First-principles data

Ge2P2Te, two-dimensional structure, ε_biax = -1.2% in plane; LDA; average DOS within approximately ±0.2 eV of the Fermi level: 0.352 states/eV per atom; strain energy E_s: 3.409 meV/atom; mean in-plane 2D stress (positive = tensile): -2.174 N/m
Ba2YNbO6 (barium yttrium niobate) [Fm-3m, cubic], under uniaxial strain of -3% in the [111] direction; MACE-MPA-0 (machine-learned potential); strain energy E_s: 7.374 meV/atom; σ (uniaxial, tension positive): -5.124 GPa
Al5Ni2CoRu [Pmm2, orthorhombic], at 4 GPa; PBE; theoretical band gap: 0.00 eV
ordered ZnS0.75Se0.25 [Pm, monoclinic]; PET-OMAD-S (machine-learned potential); cell volume per atom: 20.0 A^3/atom
Al2Zr6CO [C2/m, monoclinic]; LDA; average DOS within approximately ±0.2 eV of the Fermi level: 0.641 states/eV per atom
Al2BiLaO6 [I-42m, tetragonal], +3.6% (001) biaxial strain; r²SCAN; a-axis lattice constant: 5.517 Å; unit cell dimension c: 7.408 Å; crystallographic density D_x: 7.333 g/cc; average distance from each atom to its closest neighbor: 2.027 Å; minimum first-shell coordination distance d_min of O: 1.852 Å; d_max from O to its first coordination shell: 1.973 Å
InCe3O [Pm-3m, cubic]; PBEsol; crystallographic density D_x: 8.217 g/cc; average distance from each atom to its closest neighbor: 2.605 Å; a-axis lattice constant: 4.811 Å; mean distance d_avg of the 2 nearest atoms from the Ce site: 2.406 Å [lab value: a = 4.997 Å (X-ray powder diffraction)]
Sn2Cu3Ag3 [Pmm2, orthorhombic], +2% (001) biaxial strain; r²SCAN (remark: doubtful); strain energy E_s: 3.973 meV/atom
MgCuS2 [P-4m2, tetragonal]; LDA; compression modulus: 75 GPa
Pb2GaNbO6 [P4/mmm]; PBEsol (remark: doubtful); average ε_∞: 7.263
AlGa2ScS6 [R3, rhombohedral]; MACE-MPA-0 (machine-learned potential); cell volume per atom: 19.3 A^3/atom
ordered Zr0.25Hf0.75O2 [P2/m, monoclinic]; PBEsol; crystallographic density D_x: 8.398 g/cc; average distance from each atom to its closest neighbor: 2.077 Å; a-axis lattice constant: 4.822 Å; cell length b: 3.209 Å; unit cell dimension c: 9.645 Å; angle β between the conventional lattice vectors a and c: 90.06 deg
InZnSiN3 [Cc], +2.4% biaxial strain in the (001) plane; PBEsol; theoretical band gap: 1.46 eV
ordered PdSi0.5Ge0.5 [Pmc21, orthorhombic]; PBEsol; average DOS within approximately ±0.2 eV of the Fermi level: 0.282 states/eV per atom
GaInNAs [P3m1, trigonal]; r²SCAN; lowest optical phonon frequency at Γ (imaginary shown as negative): 50.08 cm-1
Sc2LuAlO6 [P-6m2], at 6 GPa; LAK; cell volume per atom: 11.9 A^3/atom